DFT results

1. PdSSe (P2_1/c, #14), +2% uniaxial strain along [001]: LDA calculated E_g 0.00 eV [expt.: unstrained PdSSe (PdS2 type): band gap 0.65 eV]
2. SiSn (F-43m): RPBE (remark: doubtful: it includes the strain energy of another functional's geometry) energy relative to the P-3m1 phase -53.54 meV/atom
3. B2CNi2Pr (I4/mmm, #139), +2.4% biaxial strain in the (110) plane, other dimensions held: PBEsol calculated E_g 0.00 eV [expt.: unstrained B2CNi2Pr (I4/mmm): band gap 0 eV (metallic, no gap)]
4. Cs2ClBr (P4/mmm), +1.2% biaxial strain in the (001) plane: PET-OMAD-S (machine-learned potential) mean atomic volume 36.4 Å3/atom
5. W4S7Te (Cm), -0.8% uniaxial strain along [100]: PBE+D3(BJ) longest Te–X distance (X = first-shell neighbor) 2.707 angstrom, mean transverse normal strain 0.168 %
6. ScMg2Se3F (P-6m2), +3% biaxial strain in the (0001) plane, other dimensions held: WC strain-induced change in total energy 19.68 meV/atom, mean in-plane stress σ_∥ (positive = tensile) 5.410 GPa
7. BrNV, ultrathin sheet, on the lattice of NbNBr: RPBE workfunction 5.09 eV
8. NbO5Ta (I4mm, #107): HSE06@PBE calculated E_g 3.16 eV
9. B2 CoFe (Pm-3m, #221): PBEsol crystallographic density D_x 8.689 g cm⁻³, mean distance to the closest neighbouring atom 2.424 angstrom, cell length a 2.799 angstrom, shortest Co nearest-neighbor distance 2.424 angstrom [expt.: density 8.2 g/cm³ (wairauite), a = 2.857 Å (CsCl type)]
10. Mo2N3W (Cmc2_1, #36): MACE-MPA-0 (machine-learned potential) G_H 218.9 GPa, modulus of elasticity (Hill average) 561.6 GPa, Hill-averaged Poisson ratio 0.283, longitudinal acoustic velocity (polycrystalline average) 7.882 km s⁻¹, polycrystalline shear wave velocity 4.336 km s⁻¹, θ_D from elastic constants 669.4 K
11. ordered W0.25Mo0.75S2 (P-6m2, #187), +2% biaxial strain in the (0001) plane, other dimensions held: HSE06@PBE calculated E_g 1.15 eV
12. ScAlO3 (R32), +1.5% biaxial strain in the (10-10) plane: PBE mean atomic volume 10.5 Å3/atom [expt.: unstrained ScAlO3 (Pnma): volume 9.30 Å³/atom (293 K, diffraction)]
13. CuInNa2P2 (P-4m2, #115): MS2 mean atomic volume 19.5 Å3/atom
14. B2CdHfO6 (R-3, #148), at 4.5 GPa: PBEsol relative volume variation -3.036 %
15. ordered PbMgS1.75Se0.25 (Cm, #8): PBEsol electron band mass 0.62 mₑ
16. ordered Sn0.5Si1.5GeC (Cmm2, #35), at 7.5 GPa: PBEsol mean atomic volume 15.3 Å3/atom
17. Ag3Bi2O6Sb (P-3m1, #164): PBE mean atomic volume 15.6 Å3/atom
18. Sn3Si4Ge7 (R3m), R3m order with 29% unlike pairs: MACE-MPA-0 (machine-learned potential) (remark: without LO-TO splitting) highest-frequency Γ mode without LO–TO splitting 312 1/cm
19. D022 titanium trialuminide: LDA+SOC density of states within about 0.2 eV of the Fermi energy 0.453 states/eV per atom, mean Fermi velocity ⟨v_F⟩ 4.479 10⁵ m/s
20. monoclinic ZrO2 (P21/c): r2SCAN shortest Zr nearest-neighbor distance 2.055 angstrom
21. NiGe (nickel germanide) (Pmmn, #59): PBEsol density of states within about 0.2 eV of the Fermi energy 0.335 states/eV per atom, mean Fermi velocity ⟨v_F⟩ 5.590 10⁵ m/s
22. Zn3TlPAs2 (P-6m2): r2SCAN crystallographic density D_x 6.363 g cm⁻³, mean distance to the closest neighbouring atom 2.505 angstrom, cell length a 3.953 angstrom, c 11.21 angstrom, average nearest-neighbor distance at the 6-coordinate Tl site 3.170 angstrom
23. Co2Ni2RuSi10 (I4mm, #107): PBEsol formation energy from the elements -0.50 eV/atom
24. ordered Hf0.25Ti0.75Si0.5Ge0.5 (Pm, #6), at 3 GPa: LDA density of states within about 0.2 eV of the Fermi energy 0.272 states/eV per atom